[EAM (force field)] B19 TiPt, ε_biax = +1% in the (001) plane (remark: without LO-TO splitting): ω_max(Γ) = 246 cm^-1
[GGA-PBEsol] In2PBi (space group I-42d, No. 122) (remark: without LO-TO splitting): ω_max(Γ) = 300 cm^-1
[GGA-PBEsol] intermetallic Nb2MoZn (space group P4/mmm, No. 123), -1.5% [110] uniaxial strain (remark: without LO-TO splitting): ω_max(Γ) = 255 cm^-1
[GGA-PBEsol] CdGa2GeAs4 (space group I-42m), on the lattice of CdGa2SnAs4 (remark: without LO-TO splitting): ω_max(Γ) = 241 cm^-1
[PET-OMat-S (machine-learned potential)] ordered CdS0.4Se0.6 (space group R3m, No. 160), ε_biax = +1% in the (0001) plane (remark: without LO-TO splitting): ω_max(Γ) = 270 cm^-1
[HSE] GdSbO4 (space group P2/c, No. 13) (remark: without LO-TO splitting): ω_max(Γ) = 751 cm^-1
[GGA-PBEsol] CrMn2Ru (space group Fm-3m), on the lattice of CrMn2Ni (remark: doubtful; without LO-TO splitting): ω_max(Γ) = 264 cm^-1
[BEEF-vdW] intermetallic RuPt2 (space group P-3m1, No. 164) (remark: without LO-TO splitting): ω_max(Γ) = 196 cm^-1
[r2SCAN+D3(BJ)] SrMgC2O6 (space group R-3), -2% biaxial strain in the (0001) plane (remark: without LO-TO splitting): ω_max(Γ) = 1472 cm^-1
[PET-MAD-S 1.6 (machine-learned potential)] magnesium yttrium boride MgY2B6 (space group P6/mmm, No. 191) (remark: without LO-TO splitting): ω_max(Γ) = 618 cm^-1
[PET-OMAD-S (machine-learned potential)] Sr6S5Te (space group C2/m, No. 12), in the unit cell of Ba6S5Te (remark: without LO-TO splitting): ω_max(Γ) = 190 cm^-1
[r2SCAN+D3(BJ)] HfSSe (space group P3m1, No. 156), ε_biax = -0.8% in the (0001) plane (remark: without LO-TO splitting): ω_max(Γ) = 328 cm^-1
[r²SCAN] sodium rubidium thallium fluoride NaRb2TlF6 (space group R-3, No. 148), -2.25% biaxial (0001) strain at constant perpendicular cell length (remark: without LO-TO splitting): ω_max(Γ) = 513 cm^-1
[EAM (force field)] intermetallic Ta2NiPdAl2 (space group C2/m, No. 12) (remark: doubtful: it relaxed to a cell whose proportions differ from the given one's by over 8%; without LO-TO splitting): ω_max(Γ) = 441 cm^-1
[GGA-PBEsol] Ba2SbO6 (space group Fm-3m, No. 225) (remark: without LO-TO splitting): ω_max(Γ) = 607 cm^-1
[PET-MAD-S 1.6 (machine-learned potential)] SiO2 (space group Pna21) (remark: without LO-TO splitting): ω_max(Γ) = 1157 cm^-1; vs experiment: SiO2 (P42/mnm): highest zone-centre phonon 966.2 cm⁻¹ (Raman)
[r²SCAN] hafnium niobium oxide HfNb2O4 (space group I4_1/amd, No. 141), in the unit cell of HfV2O4 (remark: without LO-TO splitting): ω_max(Γ) = 759 cm^-1
[BEEF-vdW] H3SBr (space group R3m, No. 160), -1.5% [1-100] uniaxial strain (remark: doubtful: it relaxed to a cell whose proportions differ from the given one's by over 8%; without LO-TO splitting): ω_max(Γ) = 2188 cm^-1
[GGA-PBEsol] Pb4SnS4Se (space group R-3m, No. 166), ε_biax = -1% in the (0001) plane (remark: without LO-TO splitting): ω_max(Γ) = 231 cm^-1
[MACE-MPA-0 (machine-learned potential)] ordered GaP0.4As0.6 (space group Cm, No. 8), pressure: 6 GPa (remark: without LO-TO splitting): ω_max(Γ) = 375 cm^-1
[GGA-PBEsol] Cd4Hg2STe5 (space group P3m1, No. 156), ε_biax = +1% in the (0001) plane (remark: without LO-TO splitting): ω_max(Γ) = 258 cm^-1
[r²SCAN] intermetallic MnCoNi4 (space group Pmm2, No. 25), pressure: 10 GPa (remark: without LO-TO splitting): ω_max(Γ) = 305 cm^-1
[PET-MAD-S 1.6+D3(BJ) (machine-learned potential)] In2Ga2S3Se (space group P3m1), at 3 GPa (remark: without LO-TO splitting): ω_max(Γ) = 346 cm^-1
[BEEF-vdW] intermetallic FeCoAl2 (space group Fm-3m, No. 225), pressure: 15 GPa (remark: without LO-TO splitting): ω_max(Γ) = 402 cm^-1